FeCoPdAu (space group Pmmm, no. 47) by SevenNet-l3i5 (machine-learned potential) -> lowest optical phonon at the zone centre (negative if imaginary) -102.6 cm⁻¹
SnGeSeS3 (space group P1, no. 1), ε_[001] = -1%, uniaxial by DFT (PBEsol) -> lattice constant a 5.709 Å, lattice constant b 5.814 Å, lattice constant c 6.167 Å, density 3.869 g/cm³, mean distance to the nearest neighbour 2.286 Å, shortest distance from Sn to its first shell of neighbours 2.421 Å
Li2HfTeO6 (space group R3) by DFT-LDA (remark: doubtful: it includes the strain energy of another functional's geometry) -> energy of formation -2.49 eV/atom
TaNbCo3Cu3 (space group P-6m2, no. 187), (11-20)-plane biaxial strain: +1.2% by DFT (PBEsol) -> volume 12.3 Å³/atom
orthorhombic tridymite (silicon dioxide) (space group C2221, no. 20), ε_[100] = -0.5%, uniaxial by MACE-MPA-0 (machine-learned potential) -> volume 15.7 Å³/atom; vs measured: unstrained SiO2 (C2221): volume = 15.08 Å³/atom (diffraction)
Pb2BiTaO6 (space group P4/mmm, no. 123) by CHGNet 0.3.0 (machine-learned potential) -> volume 15.6 Å³/atom
Cu3TaSe2S2 (space group Cmm2, no. 35) by DFT (PBEsol) -> volume 21.0 Å³/atom
Ga2AlN3 (space group P3m1, no. 156), ε_[0001] = +0.8%, uniaxial by PBE0@PBE -> calculated smallest direct gap 4.223 eV; vs measured: Ga2AlN3 (alloy, P63mc): band gap = 4.09 eV (film, photoluminescence peak)